LiBrO3 (#160) by r²SCAN => calculated energy gap 4.37 eV
Zn5ClO31N9 (#1) by r2SCAN+rVV10 => ρ 3.03 g cm⁻³, ΔE vs. competing phases 47 meV/atom, cohesive energy 3.64 eV per atom
Sn3Sc5 (#55) by r²SCAN => formation energy per atom -0.65 eV per atom
LaNH2Te (#62) by r2SCAN+rVV10 => magnetic moment per atom 0.00 Bohr magnetons per atom
MoCoNiO6 (#149) by r2SCAN+U => maximum atomic magnetic moment μ_max 1.68 μB, Js 0.38 T, E(lowest non-FM order) − E(FM) 6 meV per magnetic atom
Ga3CuNi2Hf3 (#189) by r²SCAN => ρ 11.10 g cm⁻³, ΔE vs. competing phases 22 meV/atom, cohesive energy 5.11 eV per atom, electronic DOS g(EF) 0.29 per eV per atom
ZrBeN2 (#156) by r²SCAN => volume 10.6 Å3/atom
NaPbNbTcO6 (Cm) by r²SCAN => magnetic moment per atom 0.00 Bohr magnetons per atom
AcBO3 (#62) by r²SCAN => volume 13.5 Å3/atom
MnCr2Si6 (#71) by GGA-PBE => magnetic moment per atom 0.00 Bohr magnetons per atom
Mn3Ba2As4 (#11) by r²SCAN => magnetic moment per atom 0.00 Bohr magnetons per atom
Fe4BaO7 (#163) by r2SCAN linear response, Monte Carlo => Néel temperature from linear-response theory 972 K; vs experiment: Fe4BaO7 (phase not stated): Néel temperature 945 K (Mossbauer spectroscopy)
PtSrB (#198) by r²SCAN => formation energy per atom -0.58 eV per atom
Sc4Hf4Ni2Al9 (P-6m2) by r²SCAN => ρ 6.26 g cm⁻³, ΔE vs. competing phases 14 meV/atom, cohesive energy 4.92 eV per atom, electronic DOS g(EF) 0.54 per eV per atom
Cs3VO4 (I-42m) by GGA-PBE => magnetic moment per atom 0.00 Bohr magnetons per atom
Ni16Sc6P7 (#225) by r²SCAN => ρ 6.74 g cm⁻³, ΔE vs. competing phases 67 meV/atom, cohesive energy 5.03 eV per atom, electronic DOS g(EF) 0.47 per eV per atom
MnLaSrO4 (#65) by r2SCAN+U+rVV10 => formation energy per atom -3.05 eV per atom
YLuN2 (#166) by HSEsol => calculated minimum direct band gap 1.43 eV, ρ 8.85 g cm⁻³, ΔE vs. competing phases 6 meV/atom
Al3Fe4W (#139) by r²SCAN => volume 11.9 Å3/atom
Cs2PbPdCl6 (Fm-3m) by r2SCANh => volume 30.4 Å3/atom
tetragonal InTe (I4/mcm) by r2SCAN+rVV10 => volume 32.0 Å3/atom; vs experiment: InTe (Fm-3m): volume 29.22 Å³/atom (diffraction)
Yb3PbO (Pm-3m) by r2SCAN+rVV10 => magnetic moment per atom 0.00 Bohr magnetons per atom
alpha-ThSi2 by r²SCAN => bulk modulus K 111 GPa
Pt2ScY (#31) by the RPA on formation and cohesion (on PBEsol's orbitals) => RPA formation energy -1.27 eV per atom
ScFeO3 (#185) by r²SCAN => magnetic moment per atom 0.00 Bohr magnetons per atom
BiPd6Sc (#225) by r²SCAN => formation energy per atom -0.53 eV per atom
RbCrCl3 (C2/c) by r2SCAN+U => maximum atomic magnetic moment μ_max 3.43 μB, Js 0.00 T, E(lowest non-FM order) − E(FM) -32 meV per magnetic atom
GaNi2Li4Ge3 (#166) by a learned potential, on a structure that the potential relaxed and DFT didn't => V_MLIP (MLIP-relaxed geometry, not DFT-relaxed) 13.17 Å3/atom, formation energy from a machine-learning potential on its own relaxed structure without DFT relaxation -0.316 eV per atom, MLIP energy above competing phases (MLIP-relaxed structure, no DFT relaxation) 64 meV/atom
BaBeSi2Te6 (P1) by GGA-PBEsol => magnetic moment per atom 0.00 Bohr magnetons per atom
CsBaF3 (Pnma) by r²SCAN => ρ 4.41 g cm⁻³, ΔE vs. competing phases 56 meV/atom, cohesive energy 4.67 eV per atom
FeCs2F6 (#139) by GGA-PBE => ρ 3.80 g cm⁻³, cohesive energy 3.96 eV per atom
FeSbO2F2 (C2/c) by r2SCAN+U => ρ 5.17 g cm⁻³, ΔE vs. competing phases -3 meV/atom